Computed values

DFT-HSE06 predicts that monoclinic AuCl3 [P2_1/c] has an E_f of -0.30 eV/atom. Experiment gives it a formation enthalpy of -118.4 kJ/mol (298 K).
r2SCAN+D3 predicts that ferroselite (FeSe2) has a K0 of 130 GPa. In experiments on it, the bulk modulus is 121.6 GPa (marcasite-type orthorhombic, single crystal, 300 K, single-crystal X-ray microdiffraction in diamond anvil cell).
BLYP gives monoclinic KEuPSe4 [P2_1/m] (remark: in its own antiferromagnetic order) a net magnetization of 0.00 Bohr magnetons per atom.
HISS predicts that monoclinic Pb7Bi4Se13 [C2/m] (lattice parameters and atomic positions from r2SCAN+rVV10) has a calculated E_gap of 1.10 eV. Experiment gives it a band gap of 0.29 eV (monoclinic).
PBE0 predicts that monoclinic Eu2O2(SO4) [C2/c] has an a of 13.820 Å, a lattice parameter b of 4.178 Å, a lattice parameter c of 8.110 Å and an interaxial angle β of 107.45 °.
PBEsol, Reuss's bound at 300 K, on the crystal relaxed again in that gives antifluorite Be2B [Fm-3m] a K0 of 140 GPa. Experiment gives Be2B (Fm-3m) a bulk modulus of 124 GPa (298 K, adiabatic).
r2SCAN+D4 predicts that orthorhombic Li2SiO3 [Cmc2_1] has an atomic volume of 9.7 Å^3/atom. In the lab, it shows a volume of 9.84 Å³/atom (diffraction).
optB86b-vdW gives Yb2CdS4 [Fd-3m] (remark: in its own antiferromagnetic order) a net magnetization of 0.00 Bohr magnetons per atom.